DFT results

tetragonal LaCuSb₂ in P4/nmm | r2SCAN+rVV10 | energy of formation -0.8 eV/atom
orthorhombic RbPdTlP₂ in Cmcm | r2SCAN | net moment 0.0 μB/atom
rhombohedral LaAuAl₄Si₂ in R3̄m | PBEsol | phonon-limited resistivity at 300 K 17 μΩ cm
trigonal Tl₂SnSb₂Se₆ in P3̄ | HSE06 | computed least direct gap 1.33 eV
rhombohedral cesium lead fluoride | r2SCAN, of the electrons alone, at long wavelengths | birefringence 0.005 | refractive index 1.683; vs observed: CsPbF3 (Pm-3m): refractive index 1.599 (powder, at 589 nm, grain immersion)
LiV2Os in F-43m | r2SCAN | highest vibration at Γ, without the longitudinal shift 508 cm⁻¹ | lowest optical vibration 154 cm⁻¹ | root-mean-square frequency of the vibrations 292 cm⁻¹
α-BaSn(PO₄)₂ | r2SCAN+rVV10 | net moment 0.0 μB/atom
orthorhombic PdSiSe in Pca2₁ | r2SCAN+rVV10 (remark: without LO-TO splitting) | top optical phonon 388 cm-1
trigonal MnSbTe₂Br in P3m1 | r2SCAN+rVV10 | density 5.66 g/cm³ | energy above competing phases 43 meV/atom | cohesive energy 3.05 eV/atom
rhombohedral Li₄Al₂Si in R3̄m | r2SCAN | density 1.70 g/cm³ | energy above competing phases 196 meV/atom | cohesive energy 2.64 eV/atom | states at Fermi level 0.25 per eV per atom
tetragonal Mg₄Ag₃Bi in P4/mmm | PBEsol | phonon-limited resistivity at 300 K along the best direction 9.55 μΩ cm | ratio of the highest to the lowest resistivity by direction 2.22 | phonon-limited resistivity at 77 K by Ziman's formula 2.57 μΩ cm | rise of the phonon-limited resistivity with temperature at 300 K 0.34 % per K | Drude lifetime of the electrons at 300 K 10.3 fs | plasma energy in PBEsol 6.37 eV
Sr2TiO4 in P4/mmm | r2SCAN | electronic permittivity by r2SCAN 4.62; vs observed: Sr2TiO4 (I4/mmm): electronic permittivity 4.5 (powder, infrared reflectivity fit)
KTh2Nb3O12 in Cmc21 | r2SCAN | density 6.61 g/cm³ | cohesive energy 6.93 eV/atom
tetragonal LaRu₂GeSi in I4mm | r2SCAN | resistivity at 300 K of a square wire 8 nm wide in r2SCAN 21.3 μΩ cm
orthorhombic ZnGeSbP in P222₁ | r2SCAN+rVV10 | computed band gap 0.9 eV
orthorhombic AgPbMgF₇ in Imma | r2SCAN | volume 16 Å³/atom